Simulation summary

crystal & space group & case & observed & theory & remark & result \\
\hline
O$_2$SZn$_3$ & #36 & - & - & PBE & - & volume 14.6 Å³/atom \\
In2TeSe & - & sheet, +2% biaxial strain in its plane & - & HSE06 & - & electron affinity 3.65 eV \\
K2MoCl6 & Fm-3m & +2.25% biaxial strain in the (111) plane & - & PET-OMat-S (machine-learned potential) & - & energy relative to the unstrained cell 1.789 meV/atom; mean in-plane stress, positive in tension 0.428 GPa \\
ordered SrZr$_{0.5}$Hf$_{0.5}$O$_3$ & #123 & - & - & PBE & - & formation energy -3.32 eV/atom \\
Sn7SiC8 & P3m1 & on the lattice of Ge7SiC8 & - & rSCAN & - & density of states within about 0.4 eV of the Fermi level 0.166 states/eV per atom \\
Heusler Co$_2$SnZr & #225 & - & saturation moment per atom 0.45 μB (polycrystal, SQUID magnetometry) & r²SCAN & - & magnetic moment 0.50 μB/atom \\
Mo-Ag compound MoAg & #65 & -2% equibiaxial strain in (100) & - & PBE & - & density of states within about 0.2 eV of the Fermi level 0.729 states/eV per atom; mean Fermi velocity 5.507 10⁵ m/s; energy relative to the unstrained cell 1.385 meV/atom \\
Mn-Fe-Co-Ni compound MnFeCoNi$_5$ & #25 & +2.4% equibiaxial strain in (001) & - & PBEsol & - & volume 10.9 Å³/atom \\
KLaTi$_2$O$_6$ (potassium lanthanum titanium oxide) & #123 & - & - & r²SCAN+rVV10 & - & computed band gap 2.21 eV \\
ordered Zn$_{0.75}$Hg$_{0.25}$Se & #6 & -0.5% equibiaxial strain in (010) & - & MACE-MPA-0+D3(BJ) (machine-learned potential) & - & energy relative to the unstrained cell 0.366 meV/atom; mean in-plane stress, positive in tension -0.484 GPa \\
MoSTe & R3m & - & - & optB88-vdW & without LO-TO splitting & highest zone-center phonon 396 cm-1 \\
Pt-Au-Cu-Al compound Pt$_2$AuCuAl$_{12}$ & #156 & at p = 20 GPa & - & r²SCAN & - & volume 14.1 Å³/atom \\